Computed values

crystal; symmetry; system; method; remark; result; measured
PtNi2F8; C2/m; -; PBEsol+SOC; not the ground state; "maximum site-projected spin moment 1.656 μ_B; maximum absolute local orbital moment 0.161 μ_B"; -
AgCs2Cl7; I4/mmm; (010) surface plane, 15.1 Å film; HISS; -; IP 8.11 eV; -
AuIn; Pm-3m; -; rSCAN; doubtful: it includes the strain energy of another functional's geometry; mixing enthalpy (reference states: Au and In, both in space group Im-3m) -144.2 meV atom⁻¹; -
Sc7BCl12; R-3; magnesium substituting for scandium (next to 6 Cl), 1 in 14; DFT-r2SCAN; -; ΔE_sub 0.15 eV; -
Sr2RuAlO6; Fm-3m; La substituting for Sr, 1 in 8; DFT-r2SCAN; not the ground state; maximum site-projected spin moment 1.818 μ_B; -
HgK4P2; R-3m; (11-20) surface plane, 11.2 Å film; DFT-r2SCAN; -; "mean nearest-neighbour distance 2.851 Å; geometric slab thickness excluding atomic radii 8.605 Å; minimum distance between any two atoms 2.392 Å"; -
SnZnNb4C2; P-6m2; (11-20) surface plane, 7.9 Å film; DFT-r2SCAN; -; surface energy 2.18 J/m²; -
Ba2GeO2Te2; P2_1/m; (010) surface plane, 9.6 Å film; DFT-r2SCAN; -; electron affinity 3.28 eV; -
Ga2Ir2Ta2Zr; R-3m; neutral iridium-on-tantalum antisite defect, 28-atom cell, from the pure elements; DFT-r2SCAN; -; defect formation energy 0.09 eV; -
ZnPdNbTi; P4mm; -; DFT-r2SCAN; -; "a-axis length 2.825 Å; c-axis lattice parameter 7.912 Å; density 8.222 g/cm3; mean nearest-neighbour distance 2.722 Å; minimum distance between any two atoms 2.654 Å"; -
Ir3Cu; C2/m; -; HISS; -; average DOS within approximately ±0.4 eV of the Fermi level 0.454 states/eV per atom; -
α-Rb2Te; Pnma; (010) surface plane, 5.5 Å film; DFT-PBEsol; -; electron affinity 1.07 eV; Rb2Te (phase not stated): electron affinity = 0.5 eV
La6RuPt2Pd; R3; -; DFT-PBEsol; -; average DOS within approximately ±0.4 eV of the Fermi level 0.820 states/eV per atom; -
Sn6InRh4; I-42m; (001) surface plane, 4.8 Å film; HISS; -; computed electronic band gap 0.00 eV; -
Pb6Se5Te; C2/m; -; HISS; -; computed electronic band gap 0.96 eV; -
HfRhCuZn; F-43m; (110) surface, 6.6 Å film; r²SCAN+SOC; doubtful: it includes the strain energy of another functional's geometry; surface energy 1.70 J/m²; -
Nb2LaRb2O7Cl; P4/mmm; nitrogen substituting for oxygen (6-fold site), 7.14% N; DFT-HSE06; doubtful: differences from other cells or methods may come from unequal k-meshes, smearings or other settings; maximum site-projected spin moment 0.675 μ_B; -
YNi2Zn4; P42/mnm; (001) surface, 6.0 Å film; DFT-r2SCAN; -; "mean nearest-neighbour distance 2.486 Å; geometric slab thickness excluding atomic radii 3.991 Å; minimum distance between any two atoms 2.427 Å"; -
FeNi; P6_3/mmc; -; BEEF-vdW; -; "average DOS within approximately ±0.4 eV of the Fermi level 1.019 states/eV per atom; near-E_F spin polarization -51.78 %; maximum site-projected spin moment 2.502 μ_B"; FeNi (alloy, Fm-3m): ordered moment = 2.6 μB (for Fe, neutron diffuse scattering)
BaIrRhSi2; I-4m2; (100) surface, 6.1 Å film; SevenNet-l3i5 (machine-learned potential); -; surface energy 1.13 J/m²; -
ordered InP0.2As0.8; I4/mmm; -; r²SCAN+SOC; -; average DOS within approximately ±0.2 eV of the Fermi level 0.503 states/eV per atom; -
RhIrTi2; Cmcm; (001) surface plane, 8.5 Å film; DFT-r2SCAN; -; average DOS within approximately ±0.2 eV of the Fermi level 0.799 states/eV per atom; -
ZnO; I4/m; (110) surface, 11.6 Å film; DFT-PBEsol; -; surface energy 0.52 J/m²; -
In3Ag2; C2/m; -; MACE-MPA-0 (machine-learned potential); -; min. optical phonon freq. at Γ (imag. as negative) 40.72 cm^-1; -
FeZn2; Cmcm; -; DFT-PBEsol; -; "a-axis length 2.588 Å; lattice constant b 13.92 Å; c-axis lattice parameter 4.197 Å; density 8.194 g/cm3; mean nearest-neighbour distance 2.534 Å; minimum distance between any two atoms 2.506 Å"; -
Zn5Ag2Rh; I4/mmm; (100) surface plane, 9.8 Å film; DFT-r2SCAN; -; E_vac − E_F 4.43 eV; -
Mg3Sc9O2; P-3m1; -; HSE12s; -; average DOS within approximately ±0.4 eV of the Fermi level 0.719 states/eV per atom; -
Li3LaAs2; P-3m1; -; DFT (LDA); -; computed electronic band gap 0.44 eV; -
ordered TiIn0.8Al0.2; P4/mmm; (101) surface plane, 8.7 Å film; DFT (LDA); -; average DOS within approximately ±0.2 eV of the Fermi level 1.150 states/eV per atom; -
ordered K0.2Na0.8I; Immm; (100) surface plane, 9.2 Å film; r²SCAN+D3(BJ)-ATM; -; electron affinity 1.82 eV; -
AgSCO3F3; R-3; two-dimensional structure, 1 layer; r²SCAN+D4; -; computed electronic band gap 3.30 eV; -
GaPd2Ca2; C2/c; (100) surface plane, 14.3 Å film; DFT-HSE06; -; average DOS within approximately ±0.2 eV of the Fermi level 0.373 states/eV per atom; -